When Au17Ag9Sb in Imm2 is calculated with r²SCAN, the volume is 17.7 Å³ per atom. When InVO4 (Cmcm) is measured, the volume is 13.53 Å³/atom (diffraction). We ran r2SCANh on orthorhombic indium vanadate and found that its volume is 13.4 Å³ per atom. We ran r2SCANh on HoCuO2 in P21/c and found that its volume is 13.5 Å³ per atom. When Ga2Fe2Ac3NdO12 in R32 is calculated with HSE06, the volume is 12.2 Å³ per atom. We ran r²SCAN on Ga37Zn17V9Ti9 in Immm and found that its volume is 14.7 Å³ per atom. We ran r²SCAN on SnMo2Ti2C3 in P63/mmc and found that its volume is 12.3 Å³ per atom. We ran r²SCAN on K6O5H4 in P63mc and found that its volume is 15.5 Å³ per atom. When V5Mg2B12 in R-3m is calculated with r²SCAN, the volume is 8.7 Å³ per atom. We ran r²SCAN on V27ON26 in P-6m2 (spin polarization neglected) and found that its volume is 8.5 Å³ per atom. When PdIr5RhMn5Cr in I4mm is calculated with r²SCAN, the volume is 13.7 Å³ per atom. When La3GeTe2 in C2/m is calculated with r2SCAN+rVV10, the volume is 32.9 Å³ per atom. We ran r²SCAN on Hf2Sc7NaN10 in R3m (spin polarization neglected) and found that its volume is 11.8 Å³ per atom. When La2Al4O9 in Pbam is calculated with r²SCAN, the volume is 12.1 Å³ per atom. When Hf4P3N2 in P63/mmc is calculated with r²SCAN, the volume is 16.2 Å³ per atom. We ran HSE06 on Mg3B2N4 in P2/c and found that its volume is 14.6 Å³ per atom. When Sc3ZrAlSi2Te in Cmcm is calculated with r2SCAN+rVV10, the volume is 20.3 Å³ per atom.